{"formula": "In4GeO8", "sg": "C2/m", "xc": "MACE-MPA-0 (machine-learned potential)", "shear modulus (Hill average) [GPa]": 40.74, "Young's modulus (Hill average) [GPa]": 103.8, "Poisson's ratio (Hill average)": 0.274, "longitudinal speed of sound in a polycrystal [km/s]": 4.684, "transverse speed of sound in a polycrystal [km/s]": 2.614, "elastic Debye temperature [K]": 358.3}
{"formula": "wurtzite GaP", "xc": "GGA-PBE", "shear modulus (Hill average) [GPa]": 48.36, "Young's modulus (Hill average) [GPa]": 120.4, "elastic constant C11 [GPa]": 149.2, "elastic constant C12 [GPa]": 50.45, "elastic constant C13 [GPa]": 34.30, "measured": "GaP (F-43m): shear modulus 56.5 GPa, Young's modulus 140 GPa"}
{"formula": "cubic BaZrO3", "sg": "#221", "xc": "GGA-PBEsol", "shear modulus (Hill average) [GPa]": 98.98, "Young's modulus (Hill average) [GPa]": 246.9, "elastic constant C11 [GPa]": 322.5, "elastic constant C12 [GPa]": 83.17, "elastic constant C44 [GPa]": 87.17, "measured": "shear modulus 103 GPa (cubic perovskite), Young's modulus 243 GPa"}
{"formula": "Ti3CoPd2Ge3", "sg": "Amm2", "xc": "PET-OMat-S (machine-learned potential)", "shear modulus (Hill average) [GPa]": 62.74, "Young's modulus (Hill average) [GPa]": 165.2}
{"formula": "TaNb2AsO10", "sg": "#81", "xc": "PET-OMat-S+D3(BJ) (machine-learned potential)", "shear modulus (Hill average) [GPa]": 45.34, "Young's modulus (Hill average) [GPa]": 103.9, "elastic constant C11 [GPa]": 139.4, "elastic constant C12 [GPa]": -13.37, "elastic constant C13 [GPa]": 23.45, "elastic constant C33 [GPa]": 94.00}
{"formula": "ordered In0.5Al0.5P", "sg": "#156", "case": "on the lattice of InAlAs2", "xc": "PBEsol+D3(BJ)", "shear modulus (Hill average) [GPa]": 36.27, "Young's modulus (Hill average) [GPa]": 86.99, "elastic constant C11 [GPa]": 99.78, "elastic constant C12 [GPa]": 26.63, "elastic constant C13 [GPa]": 16.06}
{"formula": "BaLaAlO4", "sg": "I4mm", "xc": "SevenNet-0 (machine-learned potential)", "shear modulus (Hill average) [GPa]": 57.99, "Young's modulus (Hill average) [GPa]": 150.0, "elastic constant C11 [GPa]": 199.2, "elastic constant C12 [GPa]": 90.55, "elastic constant C13 [GPa]": 89.44, "elastic constant C33 [GPa]": 158.4}
{"formula": "InCuNiSn", "sg": "#25", "xc": "PET-OMat-S (machine-learned potential)", "shear modulus (Hill average) [GPa]": 21.55, "Young's modulus (Hill average) [GPa]": 59.25, "Poisson's ratio (Hill average)": 0.375, "longitudinal speed of sound in a polycrystal [km/s]": 3.599, "transverse speed of sound in a polycrystal [km/s]": 1.611, "elastic Debye temperature [K]": 207.3}
{"formula": "NbP", "sg": "#109", "xc": "GGA-PBEsol", "shear modulus (Hill average) [GPa]": 111.3, "Young's modulus (Hill average) [GPa]": 282.4, "elastic constant C11 [GPa]": 345.6, "elastic constant C12 [GPa]": 168.9, "elastic constant C13 [GPa]": 137.0, "elastic constant C33 [GPa]": 274.6, "measured": "C11 350 GPa (tetragonal non-centrosymmetric, single crystal, 77 K, ultrasound pulse-echo), C33 280 GPa (tetragonal, 1.8 K, ultrasound pulse-echo with density)"}
{"formula": "ordered Mg0.5Zn0.5SiO3", "sg": "#8", "xc": "rigid-ion Morse (force field)", "shear modulus (Hill average) [GPa]": 81.80, "Young's modulus (Hill average) [GPa]": 206.4, "Poisson's ratio (Hill average)": 0.261, "longitudinal speed of sound in a polycrystal [km/s]": 7.955, "transverse speed of sound in a polycrystal [km/s]": 4.522, "elastic Debye temperature [K]": 693.8}
{"formula": "ScGa2AlO6", "sg": "Cm", "xc": "SevenNet-l3i5 (machine-learned potential)", "shear modulus (Hill average) [GPa]": 69.87, "Young's modulus (Hill average) [GPa]": 181.4, "Poisson's ratio (Hill average)": 0.298, "longitudinal speed of sound in a polycrystal [km/s]": 7.326, "transverse speed of sound in a polycrystal [km/s]": 3.930, "elastic Debye temperature [K]": 582.6}
{"formula": "FeCo3", "sg": "#164", "case": "P-3m1 order with 25% unlike pairs", "xc": "MACE-MPA-0 (machine-learned potential)", "shear modulus (Hill average) [GPa]": 48.78, "Young's modulus (Hill average) [GPa]": 132.0, "highest zone-centre vibration of the computed cell [cm⁻¹]": 234.2, "energy relative to the P-6m2 order [meV/atom]": 6.473}